We ran PBE+D3(BJ) on 1T-TaS2 (space group P-3m1, trigonal) (-0.5% axial strain in the [1-100] direction) and found that its a-axis length is 3.316 Å, its unit-cell parameter c is 5.788 Å, its ρ is 7.362 g/cm^3, its average nearest-neighbor distance ⟨dNN⟩ is 2.463 Å, its d_min(Ta–first shell) is 2.463 Å and its maximum first-shell Ta–neighbour separation r_max is 2.465 Å. In the lab, unstrained TaS2 (1s, P-3m1) shows a density of 7.1 g/cm³ (pycnometry). In the lab, unstrained TaS2 (α, CdI2 type, P-3m1) shows a = 3.35, c = 5.86 Å. We ran PBEsol+U on double perovskite Sr2TiMoO6 (space group Fm-3m, cubic) and found that its DOS near EF (about ±0.2 eV) is 0.338 states/eV per atom. When CoPtCu6 (space group P-6m2) (+1.5% biaxial strain in the (0001) plane) is calculated with GGA-PBE, the net magnetic moment μ is 0.19 Bohr magnetons per atom. We ran GGA-PBEsol on A15 V3Ga (space group Pm-3n) and found that its ρ is 7.016 g/cm^3, its average nearest-neighbor distance ⟨dNN⟩ is 2.431 Å, its a-axis length is 4.723 Å and its ⟨d⟩ from the V site to its 14 NNs is 2.744 Å. In experiments on it, the density is 6.6 g/cm³ (A15 (Cr3Si type)) and a = 4.82 Å (A15). We ran HSEsol on ordered Sn0.5Ge0.25Si0.25O2 (space group Cmm2, orthorhombic) and found that its calculated VBM–CBM gap is 3.22 eV. We ran PBE+D3(BJ) on cubic Li3Bi (space group Fm-3m, cubic) ((001) biaxial strain, ε = -1.2%) and found that its frequency of the lowest Γ-point optical mode (negative values denote imaginary frequencies) is 183.4 1/cm. When TaNbS5 (space group Amm2, orthorhombic) (3 GPa) is calculated with GGA-PBE, the maximum first-shell S–neighbour separation r_max is 2.538 Å and the relative volume change is -3.881 %. When ordered Sc0.5In0.5N (space group P4/mmm, tetragonal) is calculated with PET-OMat-S+D3(BJ) (machine-learned potential), the frequency of the lowest Γ-point optical mode (negative values denote imaginary frequencies) is 157.9 1/cm. We ran Stillinger-Weber (force field) on CdZnSSe (space group Pmm2) (-1.6% biaxial strain in the (001) plane) and found that its mean atomic volume is 23.3 Å^3/atom. We ran SevenNet-0 (machine-learned potential) on ordered PbZr0.5Ti0.5O3 (space group P4/mmm, tetragonal) (remark: without LO-TO splitting) and found that its maximum zone-center phonon frequency (no LO-TO splitting) is 713 1/cm. When AuIn2 (space group Fm-3m, cubic) is calculated with GGA-PBE, the mean atomic volume is 24.7 Å^3/atom. Measurements on it find a volume of 22.91 Å³/atom (diffraction). We ran PET-OMat-S (machine-learned potential) on In3Al2GaP3As3 (space group Cm) (-1% uniaxial strain along [001]) and found that its strain energy is 0.733 meV atom⁻¹ and its uniaxial normal stress (compression negative) is -0.932 GPa. When an atomically thin sheet of Bi2GaSbTe6 (using the Bi2InSbTe6 cell parameters) is calculated with HSE03, the calculated VBM–CBM gap is 0.92 eV. We ran PBE+D3(BJ) on AuGaBr4 (space group C2/m, monoclinic) (remark: doubtful) and found that its directional harmonic mean hole mass ⟨1/mh*⟩⁻¹ is 2.701 m0. When MnFe5Co (space group Cm, monoclinic) is calculated with SevenNet-l3i5 (machine-learned potential), the bulk elastic modulus is 160 GPa. When W3VS8 (space group Pmm2, orthorhombic) (+1.2% shear, axes [001] and [100]) is calculated with r²SCAN+rVV10, the calculated VBM–CBM gap is 0.00 eV.